rVV10 gives ScCo2 (space group Fd-3m) a magnetic moment of 0.56 μB per atom.
HSEsol gives Be (space group P63/mmc) a bulk modulus of 126 GPa. Experiment gives it a bulk modulus of 115 GPa (hcp).
SCAN gives CrB-type YSi a formation energy of -0.89 eV per atom. Experimentally, it has a formation enthalpy of -135 kJ/mol (298 K).
revTPSS gives As2 In2 Sr1 (space group P6₃/mmc) a formation energy of -0.62 eV per atom.
rev-vdW-DF2 predicts that O3-LiVO₂ has a lattice constant a of 2.839 Å and a lattice constant c of 14.782 Å. When LiVO2 (R-3m) is measured, a = 2.84, c = 14.7 Å (α-NaFeO2 type).
revTPSS gives B6O (space group R-3m) a bulk modulus of 231 GPa. As measured, it has a bulk modulus of 230 GPa (polycrystal).
r2SCAN+rVV10 predicts that As1 Se3 Tl3 (space group R3m) has a formation energy of -0.37 eV per atom.
vdW-DF-cx predicts that KBiSe2 (space group R-3m) has a volume of 29.9 Å³ per atom. When it is measured, the volume is 30.22 Å³/atom (298 K, diffraction).